{"formula": "Ba6PtRu2O12Cl2", "sg": "P-3m1, trigonal", "xc": "DFT (r2SCAN)", "average volume per atom [Å³ per atom]": 19.4, "lab value": "volume = 19.04 Å³/atom (diffraction)"}
{"formula": "InTaO3", "sg": "C2/m, monoclinic", "xc": "DFT (r2SCAN)", "average volume per atom [Å³ per atom]": 17.0}